Task: estimate the HSE06 result for Rb3(OH)3·2H2O (Imm2).
Answer: calculated band gap 5.3 eV

Q: What does GW (G0W0 from r2SCAN) give for Sr2SiO3(CO3) (P21) (start: r²SCAN)?
A: The calculated band gap is 8.0 eV.

Q: What does HSE06 give for Cs<sub>5</sub>AuBi<sub>2</sub> (I4/mcm)?
A: The calculated band gap is 0.9 eV.

Q: What does DD-r2SCANH with spin-orbit coupling give for MgSn<sub>2</sub>F<sub>6</sub> (R3)?
A: The calculated band gap is 6.7 eV.

Q: What does r2SCANh give for Ba2ZnSe2F2 (P-4m2)?
A: The calculated band gap is 2.9 eV.

Task: estimate the HSE06 result for AsS<sub>3</sub> (P6).
Answer: calculated band gap 1.4 eV

Q: What does HSE06 give for LaThTe2Cl3 (P4/nmm)?
A: The calculated band gap is 0.7 eV.

Task: estimate the HSE06 result for SrCeN<sub>2</sub> (R-3m).
Answer: calculated band gap 0.8 eV

Task: estimate the HSE06 result for Na2SrTiO4 (I-42m).
Answer: calculated band gap 5.7 eV

Q: What does r2SCAN give for U<sub>2</sub>Cr (P6/mmm) (NM calculation)?
A: The calculated band gap is 0.0 eV.

Task: estimate the HSE06 result for SrLu<sub>2</sub>O<sub>4</sub> (Pnma).
Answer: calculated band gap 5.3 eV

Task: estimate the HSE06 result for K<sub>4</sub>BeSb<sub>2</sub> (R-3m).
Answer: calculated band gap 1.7 eV

Task: estimate the HSE06 with spin-orbit coupling result for Ra<sub>2</sub>BiTaO<sub>6</sub> (Fm-3m).
Answer: calculated band gap 3.0 eV

Q: What does HSE06 give for KRhF<sub>6</sub> (R-3)?
A: The calculated band gap is 2.1 eV.

Q: What does PBE+D3 give for PBr<sub>3</sub> (Pnma)?
A: The calculated band gap is 3.0 eV.

Task: estimate the HSE06 result for ordered Mg<sub>0.5</sub>Zn<sub>0.5</sub>S (Pna2<sub>1</sub>).
Answer: calculated band gap 4.0 eV

Task: estimate the HSE06 result for Ca<sub>3</sub>Bi<sub>2</sub> (R-3c).
Answer: calculated band gap 1.2 eV

Task: estimate the HSE06 with spin-orbit coupling result for RbAuTe (P6<sub>3</sub>/mmc).
Answer: calculated band gap 0.0 eV

Task: estimate the PBE result for GdS (Fm-3m).
Answer: calculated band gap 0.0 eV

Q: What does PBE give for LiGaF<sub>4</sub> (C222<sub>1</sub>)?
A: The calculated band gap is 6.2 eV.

Q: What does HSE06 give for Pb<sub>2</sub>Bi<sub>4</sub>Sb<sub>2</sub>Te<sub>11</sub> (R-3m)?
A: The calculated band gap is 0.9 eV.

Q: What does HSE06 give for Ag2SnBr6 (P-31m)?
A: The calculated band gap is 2.0 eV.

Task: estimate the r2SCAN result for K3NiGe5 (R32).
Answer: calculated band gap 0.0 eV

Experimentally, AgBr (Fm-3m) has a band gap of 2.5 eV (powder, UV-vis diffuse reflectance).
Q: What does HSE06 give for AgBr (P-3m1) (NM calculation)?
A: The calculated band gap is 1.3 eV.